InLuP2O8 in I-4m2 was studied in r²SCAN, where its volume equals 11.3 Å³ per atom.

Within MACE-MPA-0 (machine-learned potential), GeSi5 in Imm2 (+1% uniaxial strain along [001]) is found to have a volume of 20.9 Å³ per atom.

ordered ZnS0.2Se0.8 in R3m (+2.4% biaxial strain in the (11-20) plane) was studied in r²SCAN, where its volume equals 22.8 Å³ per atom.

Within HSE06, ordered CdS0.8Se0.2 in Cm is found to have a volume of 26.1 Å³ per atom.

Within r2SCAN+D3(BJ), CH4 in C2/c (at 2 GPa) is found to have a volume of 7.0 Å³ per atom.

Within PBEsol, Rb3CsTeSe in I2_12_12_1 is found to have a volume of 47.4 Å³ per atom.

Within PET-OMat-S (machine-learned potential), Hg2Zn4S5Se in R3m (+2% biaxial strain in the (0001) plane) is found to have a volume of 23.5 Å³ per atom.

Within PBE0, BaCa2SeO6 in R-3 is found to have a volume of 14.1 Å³ per atom.

RuTi2Si2 in C2/m was studied in optB88-vdW, where its volume equals 14.9 Å³ per atom.

Within MS-PBEl, CuPdAsO in P4/nmm is found to have a volume of 16.7 Å³ per atom.

FeNbP in F-43m was studied in PET-OMat-S+D3(BJ) (machine-learned potential), where its volume equals 14.0 Å³ per atom.

AgCuFr2O4 in Amm2 (+2% uniaxial strain along [100]) was studied in r²SCAN, where its volume equals 24.6 Å³ per atom.

Within SevenNet-0 (machine-learned potential), orthorhombic CaZrO3 in Pnma is found to have a volume of 13.3 Å³ per atom. When it is measured, the volume is 12.87 Å³/atom (diffraction).

WNbTa4 in C2/m (+0.8% biaxial strain in the (010) plane) was studied in HSE06, where its volume equals 17.8 Å³ per atom.

Within vdW-DF, Ta2SrBa3S9 in P-3m1 is found to have a volume of 28.1 Å³ per atom.

Within PET-OMat-S (machine-learned potential), ordered Sc0.5In0.5N in C2/m (-1.2% uniaxial strain along [001]) is found to have a volume of 12.2 Å³ per atom.

K2RbCsCl4 in P2/m was studied in HSE06, where its volume equals 36.0 Å³ per atom.

Within WC, Pt2CaSrGe2Si4 in Amm2 is found to have a volume of 18.8 Å³ per atom.

Ga4TeSeS2 in Cm was studied in HSE06+D3, where its volume equals 25.4 Å³ per atom.

Within PBEsol0+SOC, ordered Cd0.8Hg0.2Te in R3m is found to have a volume of 33.8 Å³ per atom.

Within HSE06, NiLaSb2 in P4/nmm (+0.5% biaxial strain in the (110) plane) is found to have a volume of 24.5 Å³ per atom.

Within r²SCAN, HfGa2MgO6 in R3 (+2.4% uniaxial strain along [11-20]) is found to have a volume of 10.6 Å³ per atom.

Within PBEsol, ZrSe2 in I-42d is found to have a volume of 31.3 Å³ per atom.

Within N12, ScZn3S4 in Cmmm is found to have a volume of 16.4 Å³ per atom.